Formula; Space group; System; Functional; Bulk modulus K [GPa]; experimental value
VTaN; P4/nmm; -; PET-OMAD-S (machine-learned potential); 269; -
Hf2TiC2N; P3m1; -; GGA-PBEsol; 259; -
B2 rubidium iodide; -; -; PET-OMAD-S (machine-learned potential); 13; bulk modulus 13.7 GPa (extrapolated to zero pressure, where this structure is unstable, at 300 K, by x-ray diffraction under compression, on a polycrystal)
Ti2NbAl5; P4/mmm; -; GGA-PBEsol; 123; -
CaF2-type platinum dialuminide; -; -; GGA-PBEsol; 140; -
B3 zinc oxide; -; -; GGA-PBEsol; 147; ZnO (wurtzite (B4), P63mc): bulk modulus 136 GPa (powder, 300 K, high-pressure XRD)
CsCl-type PdMg; Pm-3m; -; GGA-PBEsol; 106; -
BiInAu; P4/nmm; -; SevenNet-0 (machine-learned potential); 49; -
Ca3Sr; Pm-3m; -; PET-OMAD-S (machine-learned potential); 16; -
2H-CuAlO2; P63/mmc; -; GGA-PBEsol; 184; CuAlO2 (R-3m): bulk modulus 200 GPa (high-pressure X-ray diffraction)
TaW3; Fm-3m; -; GGA-PBEsol; 297; -
B3N2P; I-4m2; -; GGA-PBEsol; 275; -
InAlN2; R3m; +3% biaxial strain in the (0001) plane; GGA-PBEsol; 135; -
InScN2; R3m; (0001) in-plane biaxial strain of +0.8%; GGA-PBEsol; 135; -
rock-salt lithium chloride; Fm-3m; -; GGA-PBE; 32; bulk modulus 31.9 GPa (isothermal, static compression)
rock-salt sodium chloride; Fm-3m; -; GGA-PBE; 24; bulk modulus 25.3 GPa
rock-salt thallium chloride; -; -; DFT-LDA; 30; TlCl (cubic, Pm-3m): bulk modulus 23.56 GPa
VInNAs; R3m; -; PET-OMat-S (machine-learned potential); 40; -
YNi2Si2; I4/mmm; -; GGA-PBEsol; 149; -
Ag3TlMg4; Im-3m; -; PET-OMAD-S (machine-learned potential); 59; -
argutite (germanium dioxide); -; pressurized to 8 GPa; PET-OMAD-S (machine-learned potential); 264; GeO2 (rutile, P42/mnm) at ambient pressure: bulk modulus 258 GPa (K' assumed 7)
GeSi3; P3m1; -0.5% [0001] uniaxial strain; GGA-PBEsol; 89; -
NaH; Fm-3m; -; GGA-PBE; 23; bulk modulus 19.4 GPa (powder, high-pressure X-ray diffraction)
Li3NaI4; Pm-3m; -; GGA-PBE; 18; -